With r2SCAN, we obtain for Cu2Cd3P10 (space group R3m) an electron mass (in the ab plane) of 0.31 m_e and an electron mass (along c) of 0.25 m_e.

With r2SCAN, we obtain for hcp copper (space group P63/mmc, no. 194) a volume of 11.4 Å³/atom. Experimentally, Cu (Fm-3m) has a volume of 11.81 Å³/atom (diffraction).

With r2SCAN, we obtain for TaTi2B (space group Cmcm, no. 63) a plasma frequency of 3.16 eV, a rms Fermi velocity of 2.55 ×10⁵ m/s, a resistivity times mean free path of 13.4 ×10⁻¹⁶ Ω m², a lowest plasma frequency of 2.16 eV, a highest plasma frequency of 4.15 eV and a resistivity times mean free path along best axis of 8.34 ×10⁻¹⁶ Ω m².

Calculations on PtRuY2 (space group P4/mmm, no. 123) with r2SCAN yield a states at the Fermi level per eV per atom of its element (Y 4d) of 0.25, a states at the Fermi level per eV per atom of its element (Ru 4d) of 0.41 and a states at the Fermi level per eV per atom of its element (Pt 5d) of 0.18.

Calculations on VCrCuS4 (space group Imma, no. 74) with r2SCAN yield a magnetic moment of 0.58 μB/atom.

With r2SCAN+U, we obtain for RaMn(SO4)2 (space group C2/m) a field gradient Vzz (Ra) of -29.0 ×10²¹ V/m², a field gradient's asymmetry (Ra) of 0.39, a field gradient Vzz (Mn) of -1.78 ×10²¹ V/m², a field gradient's asymmetry (Mn) of 0.12, a quadrupole coupling size (Mn) of 14.2 MHz and a highest NQR line (Mn) of 4.24 MHz.

With r2SCAN, we obtain for CaSr6Ba10 (space group P-31m, no. 162) a nearest neighbours (Ba–Sr) of 4.14 Å, a nearest neighbours (Ba–Ba) of 4.29 Å and a nearest neighbours (Sr–Ca) of 4.37 Å.

With r2SCAN+rVV10, we obtain for the 189Os nuclear gamma resonance (NGR) spectrum of OsCuTlCl6 (space group C2, no. 5) an isomer shift against a source of ¹⁸⁹Ir (Os) of 1.47 mm/s.

Calculations on La2NiCuBi4 (space group P-4m2) with r2SCAN+rVV10 yield an interband ε2 (3 eV) of 13 and an interband ε2 (5 eV) of 7.7.

With r2SCAN shifted to the HSE06 gap, we obtain for RuK2Cl2F4 (space group C2/m, no. 12) a refractive index at long wavelengths of 1.61, an electronic permittivity of 2.59, a refractive index at 589 nm of 1.64, a birefringence at long wavelengths of 0.180, a birefringence at 589 nm of 0.209 and an onset of direct absorption at 1 per μm of 3.69 eV.

With r2SCAN, we obtain for Sn3Ti2Zr4C3 (space group C2/c, no. 15) a theoretical band gap of 0.00 eV.

With r2SCAN shifted to the HSE06 gap, we obtain for orthorhombic antiperovskite Ca3GeO (space group Pnma, no. 62) a theoretical onset above band gap of 0.02 eV, an onset of direct absorption at 10 per μm of 1.29 eV, a direct absorption at 589 nm of 24 per μm and an efficiency of an ideal solar cell 0.5 μm thick by direct absorption of 22.4 %.